compound, space group, case, functional, theoretical smallest direct gap [eV], expt.
InPO4, I41/amd, on the lattice of LuPO4, HSE03, 4.414, -
wurtzite ZnO, -, +1.6% (11-20) biaxial strain, DD-r2SCANH, 2.601, unstrained ZnO (P63mc): band gap = 3.37 eV (300 K)
WSe2, P63mc, -, HSE06+D3(BJ), 1.986, "WSe2 (P63/mmc): smallest direct gap = 1.62 eV (300 K, piezoreflectance)"
In2Al2GaSb4As, Imm2, -, B3LYP, 0.947, -